w-BN, germanium substituting for boron, substituted fraction x = 1/18; PBE+D3(BJ); calculated max. energy gap near E_F 4.787 eV; calculated HOMO-LUMO energy gap ΔE_HL 0.000 eV [experiment: undoped BN (hexagonal, P63/mmc): band gap 6.4 eV (approximate)]
MgO; LDA; calculated max. energy gap near E_F 5.037 eV; calculated HOMO-LUMO energy gap ΔE_HL 5.037 eV [experiment: band gap 7.8 eV (direct)]
InGa3S4 (P3m1); LDA; calculated max. energy gap near E_F 0.982 eV; calculated HOMO-LUMO energy gap ΔE_HL 0.982 eV
HfSn3S7Se (P3m1), neutral Se-on-S antisite (site 4 of 7), 36-atom cell; PBE; calculated max. energy gap near E_F 0.597 eV; calculated HOMO-LUMO energy gap ΔE_HL 0.597 eV
Zn6S5Se (P3m1), neutral sulfur vacancy (site 3 of 5), 36-atom host supercell; HSE06@PBE; calculated max. energy gap near E_F 2.173 eV; calculated HOMO-LUMO energy gap ΔE_HL 2.173 eV
Y2TaNbO8 (C2), fluorine substituting for oxygen (site 4 of 4), substituted fraction x = 1/16; PBEsol; calculated max. energy gap near E_F 3.227 eV; calculated HOMO-LUMO energy gap ΔE_HL 0.074 eV
stishovite (SiO2) (P42/mnm), Hf substituting for Si, 1 in 8; HSE03; calculated max. energy gap near E_F 5.576 eV; calculated HOMO-LUMO energy gap ΔE_HL 5.576 eV [experiment: undoped SiO2 (P42/mnm): optical gap 8.75 eV (single crystal, 290 K, optical absorption threshold)]
Li4SSe (R-3m); HSE06; calculated max. energy gap near E_F 3.905 eV; calculated HOMO-LUMO energy gap ΔE_HL 3.905 eV